[PBEsol] ordered In0.2Ga0.8Sb in R3m: formation energy = -0.09 eV atom⁻¹
[PET-OMAD-S (machine-learned potential)] CaGaSiH in P3m1, at the lattice parameters of CaGaGeH (remark: without LO-TO splitting): maximum zone-center phonon frequency (no LO-TO splitting) = 1129 cm^-1
[GW (G₀W₀@LDA)] Ga3P2As in P3m1, at the lattice parameters of Al3P2As: calculated energy band gap = 1.57 eV
[PBE] zinc-blende ScN, at 4.5 gigapascals: average electronic part of the relative permittivity = 6.638; vs measured: ScN (Fm-3m): electronic permittivity = 8.3 (film, spectroscopic ellipsometry)
[PBE] YGaN2 in P-4m2: directionally averaged hole effective mass (harmonic mean) = 1.463 m₀
[PBEsol] ordered Ga1.5Al0.5NP in P3m1, (11-20) biaxial strain, ε∥ = +2%, ε⊥ = 0: N(E) within ~0.2 eV of EF = 0.096 states/eV per atom, strain energy = 9.710 meV atom⁻¹, avg. in-plane stress (+ = tension) = 4.928 GPa
[PET-MAD-S 1.6 (machine-learned potential)] ordered Mg2Si0.5Ge0.5 in R-3m, ε_biax = +0.8% in the (0001) plane (remark: without LO-TO splitting): maximum zone-center phonon frequency (no LO-TO splitting) = 295 cm^-1
[LDA] PbSnI6 in R3, -1.6% uniaxial strain along [11-20]: calculated minimum direct energy gap = 0.696 eV
[rev-vdW-DF2] Pb3ZrTi2O9 in P4mm: formation energy = -2.58 eV atom⁻¹
[PET-OMat-S (machine-learned potential)] Zr6NiZn in Pm-3: G_VRH = 24.94 GPa, VRH Young's modulus = 68.76 GPa, elastic stiffness coefficient c11 = 166.3 GPa, elastic stiffness coefficient c12 = 58.16 GPa, elastic stiffness coefficient c44 = 13.98 GPa
[PBE] HfTi2VSi4 in Pmm2: N(E) within ~0.2 eV of EF = 0.551 states/eV per atom
[rSCAN] ScBN2 in P3m1, at the lattice parameters of AlBN2: calculated energy band gap = 2.08 eV
[PBE+U] VMoO5 in P4/n: cell volume per atom = 15.0 A^3/atom; vs measured: volume = 13.30 Å³/atom (diffraction)
[LDA+U] Mn5SbO12 in C2/m, ε_biax = +2.4% in the (001) plane: maximum atom-resolved spin moment = 3.468 Bohr magnetons
[PBE0] ordered K0.5Na0.5Cl in P-3m1, ε_biax = -0.75% in the (0001) plane: calculated minimum direct energy gap = 7.011 eV
[revPBE] IrAl5 in R-3c, ε_biax = +1.6% in the (0001) plane: calculated energy band gap = 0.00 eV
[PET-OMat-S (machine-learned potential)] ordered Sc0.5Ga0.25Al0.25N in C2/m: B0 = 203 GPa
[CHGNet 0.3.0 (machine-learned potential)] tetragonal SrC2 (remark: without LO-TO splitting): maximum zone-center phonon frequency (no LO-TO splitting) = 1773 cm^-1; vs measured: highest zone-centre phonon = 1847 cm⁻¹ (powder, Raman)
[PBEsol] YLuSi2O7 in C2, at 1.5 gigapascals: cell volume per atom = 12.6 A^3/atom
[PBE] TaMoN2 in P3m1: a = 3.106 angstrom, lattice parameter c = 12.10 angstrom, mass density = 10.02 g/cm³, mean nearest-neighbor separation = 1.971 angstrom
[HSE06] ScGe2SbTe5 in P3m1: calculated minimum direct energy gap = 0.663 eV
[PBE+U] LiFeS2O8 in C2/m: calculated energy band gap = 1.62 eV
[PBE+D3(BJ)] MgZn2O3 in P3m1, P3m1 order with 17% unlike pairs (remark: doubtful: it includes the strain energy of another functional's geometry): formation energy = -1.88 eV atom⁻¹
[PET-OMat-S (machine-learned potential)] Hf4ZnSn in C2/m, +1.5% biaxial strain in the (001) plane: strain energy = 4.613 meV atom⁻¹, avg. in-plane stress (+ = tension) = 2.374 GPa